Simulation summary

V4SnC2Se in P-6m2, (11-20) surface, 7.7 Å film by SOGGA → near-Fermi-level density of states (DOS, window half-width ≈ 0.2 eV) 0.830 states/eV per atom
orthorhombic ZrTaC2 (010) surface in No. 59, 6.8-Å-thick slab by r²SCAN+rVV10 → near-Fermi-level density of states (DOS, window half-width ≈ 0.2 eV) 0.283 states/eV per atom
FrLi2As in Pmmn, (010) surface, 14.1 Å film by r²SCAN+D3(BJ)+SOC → electron affinity (EA) 1.8 eV
orthorhombic Rb2AgTaS4 (010) surface in No. 70, 6.8-Å-thick slab by HSEsol (remark: doubtful: it includes the strain energy of another functional's geometry) → γ_surf 0.2 J m-2
hexagonal Ti6CuSe2 in No. 189 by r2SCAN → calculated density 5.962 g/cc, nearest-neighbor distance averaged over all atoms 2.568 Å, a 6.840 Å, c-axis length 3.497 Å, average distance between Se and its 9 nearest neighbours 2.674 Å
monoclinic Si10C9Br in No. 8, closely spaced impurity pair by r2SCAN (remark: doubtful: the cells may differ in a second way, such as a distortion that only some of them made, so their differences needn't come from the stated change) → E_int of the pair (< 0 for attraction) -1.919 eV
orthorhombic MgZnS2 (100) surface in No. 62, 9.4-Å-thick slab by r2SCAN → electron affinity (EA) 3.1 eV
tetragonal Be2SnGeP4 (100) surface in No. 82, 10.5-Å-thick slab by LDA (remark: doubtful: the cells may differ in a second way, such as a distortion that only some of them made, so their differences needn't come from the stated change) → electron affinity (EA) 4.2 eV
monoclinic SnSi10C in No. 6, neutral Si on the C site, periodic cell with 72 atoms by PBEsol → computed HOMO-LUMO gap 0.000 eV
monoclinic SrLa2SnO6 in No. 14, Nb-for-Sn substitution, 1 of 4 replaced by PBEsol → energy of substitution -2.7 eV
trigonal WMoS2Se2 in No. 156 by DD-r²SCANH → computed largest eigenvalue gap in the neighborhood of the Fermi level 1.288 eV, computed HOMO-LUMO gap 1.288 eV; vs measured: WMoS2Se2 (alloy, P63/mmc): optical gap = 1.74 eV (nanostructure, UV-Vis absorbance)
Cs2LiBi in Cmcm, neutral Bi vacancy, 32-atom cell by HSE06 (remark: doubtful) → computed largest eigenvalue gap in the neighborhood of the Fermi level 0.646 eV, net spin magnetic moment per cell 1 μ_B